Simulation summary

Crystal & Symmetry & Case & Theory & Remark & Result & experimental value \\
\hline
tetragonal SnAuCu & I4mm & - & HISS & - & atomic volume 17.9 Å³/atom & - \\
NiAuSn & I4/mmm & -0.75% uniaxial strain along [100] & SevenNet-0 (machine-learned potential) & - & atomic volume 17.8 Å³/atom & - \\
Mg2SeTe & P3m1 & - & WC & - & atomic volume 30.2 Å³/atom & - \\
orthorhombic PdTi5 & Cmmm & +3% uniaxial strain along [100] & MACE-MPA-0 (machine-learned potential) & - & lowest optical phonon frequency at Γ (imaginary shown as negative) 40.99 cm⁻¹ & - \\
orthorhombic Mg3SrO4 & Cmmm & - & PBEsol & - & bulk modulus K 133 GPa & - \\
tetragonal AgRbCsCl7 & I-4m2 & - & evGW@r2SCAN & - & calculated bandgap energy 3.01 eV & - \\
tetragonal AlGa2ScN4 & P-42m & -2.4% biaxial strain in the (100) plane & PBEsol & - & ΔE vs. the undeformed cell 9.435 meV per atom; mean in-plane stress σ∥ (positive = tensile) -5.271 GPa & - \\
Ti4TaMo3Al2 & P4mm & - & r2SCAN & - & atomic volume 16.2 Å³/atom & - \\
hexagonal GaNi2La2As & P-6m2 & - & PBEsol & without LO-TO splitting & highest Γ-point phonon frequency 236 cm⁻¹ & - \\
tetragonal Mg4KAs3 & P4/mmm & - & PBEsol & - & D_calc 2.987 g/cm3; average nearest-neighbor distance 2.775 angstrom; unit-cell parameter a 4.424 angstrom; unit cell dimension c 10.26 angstrom; average first-shell bond length around the As site 2.697 angstrom & - \\
tetragonal ZnAgMg2Ba & I4mm & - & SevenNet-l3i5 (machine-learned potential) & - & Voigt–Reuss–Hill shear modulus 12.63 GPa; Young's modulus E in the Hill approximation 33.60 GPa; stiffness matrix element C11 46.98 GPa; stiffness matrix element C12 21.83 GPa; stiffness matrix element C13 29.07 GPa; stiffness matrix element C33 43.93 GPa & - \\
rhombohedral CdBa2TeO6 & R-3 & +2.4% biaxial strain in the (0001) plane & PBEsol & without LO-TO splitting & highest Γ-point phonon frequency 659 cm⁻¹ & unstrained CdBa2TeO6 (Fm-3m): highest zone-centre phonon = 745 cm⁻¹ (powder, Raman) \\
Ca3BN3 & P4/mmm & - & MS0 & - & calculated bandgap energy 0.75 eV & - \\
In2BaCl2Br2 & C2/m & - & SCAN+rVV10 & - & mh* (harmonic average over directions) 1.154 mₑ & - \\
orthorhombic Y4AsBi2Sb & Cmmm & - & r2SCAN & - & atomic volume 29.4 Å³/atom & - \\
L12 Rh3Nb & - & - & AM05 & - & D(E) averaged from about 0.4 eV below to about 0.4 eV above EF 0.637 states/eV per atom & - \\
orthorhombic CdHgBeTe3 & Imm2 & - & MACE-MPA-0 (machine-learned potential) & - & Voigt–Reuss–Hill shear modulus 16.34 GPa; Young's modulus E in the Hill approximation 43.47 GPa; VRH Poisson's ratio 0.331; polycrystalline P-wave velocity 3.235 km/s; S-wave velocity of the polycrystalline material 1.627 km/s; Debye temperature ΘD from the average sound velocity 171.8 K & - \\
L12 Ru3Nb & - & - & MS1 & - & atomic volume 14.4 Å³/atom & - \\
Co2FeCu7 & Pm & - & r2SCAN & - & atomic volume 11.4 Å³/atom & - \\
trigonal HgLiRbF6 & P312 & - & PET-MAD-S 1.6 (machine-learned potential) & - & Voigt–Reuss–Hill shear modulus 9.63 GPa; Young's modulus E in the Hill approximation 25.82 GPa; stiffness matrix element C11 40.99 GPa; stiffness matrix element C12 22.98 GPa; stiffness matrix element C13 18.47 GPa; stiffness matrix element C33 41.43 GPa & - \\
tetragonal In3P2Sb & P-4m2 & - & HSE06 & - & calculated smallest valence-to-conduction band gap at the same k-point 0.518 eV & - \\
cubic VAg3Te4 & P-43m & - & r2SCAN & doubtful & electron band mass 3.17 mₑ & - \\
trigonal Zn3CdMg2O6 & P3m1 & +1.6% biaxial strain in the (10-10) plane & PBEsol & doubtful & total (electronic + ionic) dielectric constant 23.3 & - \\
ZnRh3 & I4/mmm & - & optB88-vdW & - & ΔHf -0.17 eV atom⁻¹ & - \\